{"compound": "orthorhombic B2C6Ca", "space_group": "Fmm2, #42", "method": "HSE06", "computed band gap [eV]": 1.02}
{"compound": "Li3VO4", "space_group": "Pmn21", "lab value": "volume 10.65 Å³/atom (diffraction)", "method": "HSE06", "atomic volume [Å3/atom]": 10.5}
{"compound": "cubic intermetallic NiAl2", "space_group": "Fm-3m, #225", "system": "spin-orbit: if heavy", "method": "linear response in r2SCAN", "electron-phonon coupling constant λ": 0.33}
{"compound": "orthorhombic magnesium iron oxide Mg2FeO4", "space_group": "Cmmm, #65", "method": "r2SCAN+U", "incompressibility [GPa]": 135}
{"compound": "orthorhombic calcium silver cobalt nitride Ca2AgCoN2", "space_group": "Pmmm, #47", "method": "r2SCAN", "ΔH_f [eV/atom]": -0.56}
{"compound": "monoclinic yttrium molybdenum nitride YMoN3", "space_group": "C2/c, #15", "method": "r2SCAN", "conduction-band density of states effective mass [mₑ]": 2.80, "hole density-of-states effective mass [mₑ]": 1.41, "minimum energy separation to the next conduction band for states near the CBM [eV]": 0.00, "m*_e along the lightest axis [mₑ]": 1.06, "heaviest principal electron mass [mₑ]": 3.56, "absolute CBM offset between spin channels [eV]": 0.00}
{"compound": "trigonal calcium beryllium oxide CaBeO2", "space_group": "P3121, #152", "method": "Boltzmann equation in r2SCAN", "fractional contribution of intermode tunnelling to κ_ph at T = 300 K from the phonon Boltzmann equation in r2SCAN [%]": 5.07, "lattice thermal conductivity anisotropy ratio κ_max/κ_min at 300 K (BTE, r2SCAN)": 1.21, "minimum over directions of the lattice thermal conductivity κ_l at 300 K from r2SCAN Boltzmann transport [W m⁻¹ K⁻¹]": 8.75, "mean relative spectral width of the phonon modes at 300 K from Boltzmann transport theory at the r²SCAN level [%]": 1.65, "κ_l,avg (300 K, phonon BTE, r2SCAN) [W m⁻¹ K⁻¹]": 9.36, "r²SCAN κ_l,avg at T = 300 K and grain size d = 20 nm [W m⁻¹ K⁻¹]": 3.6}
{"compound": "orthorhombic Ga2GeN4Zn", "space_group": "Pmn21, #31", "method": "r2SCAN", "r2SCAN electronic dielectric constant": 5.44}
{"compound": "tetragonal intermetallic LaIr2Al2", "space_group": "P4/nmm, #129", "method": "r2SCAN", "shear modulus [GPa]": 46, "Young's modulus E [GPa]": 124}
{"compound": "Sc2WC2", "space_group": "C2/c", "method": "r2SCAN", "degree of current spin polarization (negative when minority-spin dominated) [%]": 0.00, "smallest principal plasma frequency [eV]": 2.79, "largest principal plasma frequency [eV]": 3.43, "product of bulk resistivity and electron mean free path [10⁻¹⁶ Ω m²]": 19.6, "resistivity–mean free path product along the most favorable axis [10⁻¹⁶ Ω m²]": 15.7, "ρ_0λ along the worst transport axis [10⁻¹⁶ Ω m²]": 23.5}
{"compound": "orthorhombic AgHgIS", "space_group": "P212121, #19", "method": "DEVSIM, from AMSET on HSE06's bands", "NMOS drive current [μA/μm]": 448}
{"compound": "monoclinic manganese rhodium sulfide Mn4RhS8", "space_group": "C2/m, #12", "method": "r2SCAN", "1/α at 30.4 nm (TDDFT) [nm]": 51.9, "1/α at 58.4 nm (TDDFT) [nm]": 9.6, "TDDFT reflectance at 30.4 nm [%]": 0.33, "TDDFT reflectance at 58.4 nm [%]": 22.3}